sodium palladium carbide (Na2PdC2) [P-3m1] by r2SCAN => theoretical Eg^dir 1.09 eV [experiment: smallest direct gap = 2.09 eV (powder, diffuse reflectance)]
rubidium silver mercury iodide (RbAgHg2I6) [P1] by HSE06 => theoretical Eg^dir 2.50 eV
sodium titanium vanadium oxide (NaTiVO4) [P2_1/m] by HSE06 => theoretical Eg^dir 2.44 eV
ordered Rb0.2Li0.8F [I-4] by r2SCAN0 => theoretical Eg^dir 10.38 eV, mass per unit volume 2.95 g/cm^3, formation energy ΔEcp relative to the most competing phases 90 meV atom⁻¹
iron tantalum chloride (FeTaCl8) [Cmcm] by r2SCAN+U+rVV10 => theoretical Eg^dir 2.54 eV
silver aluminum telluride (AgAl3Te5) [C2] by HSE06 => theoretical Eg^dir 2.43 eV
vaterite CaCO3 (Ama2 model) by HSE06 => theoretical Eg^dir 7.03 eV
BaPoTeO6 [P-6c2] by HSE06 => theoretical Eg^dir 4.40 eV
CoAsO4 [P2_1/c], spin-paired calculation by PBE => theoretical Eg^dir 0.39 eV
lithium strontium titanium oxide (Li2SrTiO4) [P6_3cm] by HSE06 => theoretical Eg^dir 5.56 eV, mass per unit volume 3.42 g/cm^3, formation energy ΔEcp relative to the most competing phases 35 meV atom⁻¹
lithium silver fluoride (LiAgF4) [C2/m] by HSE06 => theoretical Eg^dir 3.21 eV
ScOBr [Pmmn] by HSE06 => theoretical Eg^dir 4.89 eV